tetragonal CuZnHgBSe4 [I-4] (+1% uniaxial deformation along [100]) was studied in HSE06, where its CBM effective mass equals 0.13 m₀. Within PBEsol, cubic Si3As4 [P-43m] (under uniaxial strain of -4.5% in the [111] direction, other dimensions fixed) is found to have a softest optical mode frequency at q = 0 (negative if unstable) of 83.28 cm⁻¹. V2W3O12 [Pbcn] was studied in HLE17, where its highest spin moment of any atom equals 1.866 μ_B. Within HSE06, cubic NiAgAs [F-43m] is found to have a mean atomic volume of 16.2 Å^3/atom. Within evGW0@r2SCAN, trigonal RbCaSbBr6 [P-31m] is found to have a calculated VBM–CBM gap of 3.34 eV. rhombohedral Mg2Fe3In [R-3m] was studied in MS-PBEl, where its calculated VBM–CBM gap equals 0.00 eV. simple cubic tin was studied in r2SCAN, where its mean atomic volume equals 28.6 Å^3/atom. Experiment gives Sn (I41/amd) a volume of 27.05 Å³/atom (diffraction). Within LAK, L10 CoNi [P4/mmm] (started as Cmmm) (remark: doubtful: it includes the strain energy of another functional's geometry) is found to have a formation energy from the elements of 0.01 eV per atom. Within OFR2, rhombohedral Hg4Se3Te [R3m] (-2% (0001) biaxial strain) is found to have a mean atomic volume of 29.8 Å^3/atom. tetragonal AlGeTaO6 [P42nm] was studied in PBEsol, where its mean atomic volume equals 10.0 Å^3/atom. Within LDA, cubic Cd3HgTe4 [Pm-3m] is found to have a density of states N(E) averaged over approximately EF ± 0.2 eV of 0.464 states/eV per atom. Within mBEEF, trigonal BaSrIr2O6 [P3m1] is found to have a formation energy from the elements of -1.76 eV per atom. cubic CaPd5 [F-43m] (lattice parameters set to SrPd5 values) was studied in HSE06, where its density of states N(E) averaged over approximately EF ± 0.2 eV equals 0.562 states/eV per atom. trigonal TiNb3S4Se4 [P3m1] (pressurized to 4.5 GPa) was studied in rVV10, where its density of states N(E) averaged over approximately EF ± 0.4 eV equals 0.597 states/eV per atom, its electron spin polarization in an energy window around EF equals -2.69 % and its highest spin moment of any atom equals 0.263 μ_B. CuAu-ordered InGaP2 [P-4m2] (+2.4% biaxial strain in the (001) plane) was studied in mBJ, where its harmonic mean of the directional hole effective masses equals 0.337 m₀. orthorhombic Ba2GaBi2 [Cmc21] was studied in r2SCAN, where its density of states N(E) averaged over approximately EF ± 0.2 eV equals 0.340 states/eV per atom. Within vdW-DF-cx, TiNbCo5Pt [Pmm2] is found to have a formation energy from the elements of -0.36 eV per atom. MgAl2GeO6 [P-3m1] (-1.6% biaxial strain in the (0001) plane) was studied in HSE06+D3, where its calculated smallest direct gap equals 2.115 eV, its E(ε) − E(0) equals 7.977 meV/atom and its average in-plane stress (σxx + σyy)/2 (tensile > 0) equals -7.527 GPa. Within rSCAN, cubic LaAlF6 [Fm-3m] is found to have a mean atomic volume of 17.6 Å^3/atom. orthorhombic Cd4SeSTe2 [Aem2] was studied in DD-RSH-CAM, where its calculated smallest direct gap equals 1.575 eV. Within PBEsol, monoclinic Sr2LuNbO6 [C2/m] is found to have a calculated smallest direct gap of 3.101 eV. orthorhombic PdSiTe [Pca21] (+3% (100) biaxial strain) was studied in PBEsol, where its mean atomic volume equals 20.4 Å^3/atom. monoclinic SnReS4 [P2/m] (lattice parameters set to SnReSe4 values) was studied in optB88-vdW, where its net magnetic moment μ equals 0.15 μB per atom. Within r2SCAN, trigonal CdV2O6 (cadmium metavanadate) [P-31m] is found to have a harmonic mean of the directional hole effective masses of 0.910 m₀. Within r2SCAN+rVV10, rhombohedral Ge6SnSe8 [R-3] is found to have a harmonic mean of the directional hole effective masses of 0.947 m₀. Within PBEsol, triclinic V3Se4 [P-1] (under uniaxial strain of +2.25% in the [100] direction, other dimensions fixed) is found to have a net magnetic moment μ of 0.00 μB per atom. AuIn2 [Fm-3m] was studied in PBEsol, where its second-order elastic constant C44 equals 24.80 GPa, its νH equals 0.357, its isotropic aggregate VP equals 3.132 km/s, its aggregate shear-wave velocity VS equals 1.475 km/s and its θD from the mean sound velocity equals 173.1 K. Measurements on it find a Debye temperature of 187 K. anatase (titanium dioxide) was studied in Buckingham (force field), where its compression modulus equals 176 GPa. In the lab, TiO2 (I41/amd) shows a bulk modulus of 179 GPa (anatase, K' refined as 4.5, high-pressure X-ray diffraction). Within PBEsol+SOC, orthorhombic OsB2 [Pmmn] is found to have a density of states N(E) averaged over approximately EF ± 0.2 eV of 0.208 states/eV per atom. Within HSE06, monoclinic NiAu2CuSn4 [C2/m] is found to have a formation energy from the elements of -0.17 eV per atom. Cs2Na2Mg4Sb3As [I4mm] was studied in SCAN, where its CBM effective mass equals 0.18 m₀. monoclinic InAl5P5Sb [Cm] was studied in GW (G0W0@HSE06), where its calculated smallest direct gap equals 1.749 eV.